DFT results

crystal & symmetry & experiment & functional & remark & volume [A^3/atom] \\
\hline
PtCoO2 & R-3m & - & PET-OMat-S (machine-learned potential) & - & 10.5 \\
Zr$_{3}$Te$_{2}$S & R32, rhombohedral & - & DFT (PBE) & - & 22.2 \\
tantalum tungsten nitride (TaWN$_{2}$) & P3m1, trigonal & - & DFT (PBEsol) & - & 12.3 \\
ordered ZnSe$_{0.25}$S$_{0.75}$ & P$\bar{4}$3m, cubic & - & rev-vdW-DF2 & - & 20.8 \\
ordered Ge$_{0.2}$Si$_{0.8}$C & I$\bar{4}$m2, tetragonal & - & GFN1-xTB (tight binding) & - & 11.5 \\
hafnium zirconium tin selenide (HfZrSnSe$_{6}$) & P312, trigonal & - & PET-OMat-S+D3(BJ) (machine-learned potential) & - & 25.0 \\
NbBr4 & C2/m & volume 28.93 Å³/atom (298 K, diffraction) & PBE+D3(BJ) & - & 28.7 \\
Ni$_{4}$PtIrCo$_{2}$Si$_{8}$ & Pm, monoclinic & - & GFN1-xTB (tight binding) & doubtful: it relaxed to a cell whose proportions differ from the given one's by over 8% & 13.9 \\
orthorhombic Ni$_{2}$Si & - & volume 10.92 Å³/atom (diffraction) & DFT (PBEsol) & - & 10.6 \\
ordered Ge$_{0.5}$Sn$_{0.5}$HfO$_{4}$ & P$\bar{4}$m2, tetragonal & - & DFT (PBEsol) & - & 27.1 \\
strontium lead niobium oxide (SrPbNb$_{2}$O$_{6}$) & Fm$\bar{3}$m, cubic & - & DFT (PBEsol) & - & 13.1 \\
MnCdV2O7 & C2 & - & r2SCAN meta-GGA & not the ground state & 13.2 \\
magnesium arsenide (Mg$_{3}$As$_{2}$) & Pn$\bar{3}$m, cubic & volume 22.70 Å³/atom (diffraction) & r2SCAN meta-GGA & - & 23.4 \\
rock-salt TaC & Fm-3m & volume 11.04 Å³/atom (diffraction) & LAK & - & 11.3 \\
Ru-Al compound RuAl & R$\bar{3}$m, rhombohedral & RuAl (Pm-3m): volume 13.39 Å³/atom (diffraction) & DFT (PBEsol) & - & 13.2 \\
BiSbSTe$_{2}$ & R3m, rhombohedral & - & PET-MAD-S 1.6+D3(BJ) (machine-learned potential) & - & 30.6 \\
NiPtGeSi & Pmn2$_{1}$, orthorhombic & - & SevenNet-0 (machine-learned potential) & - & 14.5 \\
GaAl$_{2}$In$_{9}$Te$_{3}$Se$_{9}$ & P31m, trigonal & - & PBE+D3(BJ) & - & 29.1 \\
CdHgZn3S5 & R3m & - & Stillinger-Weber (force field) & - & 21.7 \\
ilmenite-type ZnSiO3 & R-3 & ZnSiO3 (C2/c): volume 11.05 Å³/atom (diffraction) & DFT (PBEsol) & - & 9.0 \\
HfCoNiSi2 & C2/m & - & DFT-LDA & - & 12.8 \\
MgZn3F8 & Immm & - & r2SCAN meta-GGA & - & 11.4 \\
Au2PTe3I2 & Pm & - & DFT (PBEsol) & - & 28.2 \\
Mo2ReS5Se & Cm & - & PBE+D3(BJ) & - & 17.4 \\
Al$_{2}$Si$_{2}$O$_{7}$ & C2/c, monoclinic & - & DFT (PBEsol) & - & 10.6 \\
TiCoSi & Pnma & - & DFT (PBEsol) & - & 12.6 \\
V-Co-Ni compound V$_{6}$CoNi & Pm$\bar{3}$, cubic & - & revPBE & - & 12.9 \\
ordered BaZr$_{0.5}$Ti$_{0.5}$O$_{3}$ & P4/mmm, tetragonal & - & SevenNet-l3i5 (machine-learned potential) & - & 14.3 \\
Mn3Fe & Pm-3m & - & PET-OMat-S (machine-learned potential) & - & 11.3 \\
body-centered tetragonal In & - & volume 26.14 Å³/atom (diffraction) & DFT (PBEsol) & - & 25.5 \\
copper gallium iodide (CuGaI$_{4}$) & C2/m, monoclinic & CuGaI4 (I-4): volume 35.91 Å³/atom (diffraction) & PBE+D3(BJ) & - & 30.6 \\
alpha-quartz SiO$_{2}$ & P3$_{1}$21, trigonal & volume 12.57 Å³/atom (diffraction) & Vashishta (force field) & - & 12.6 \\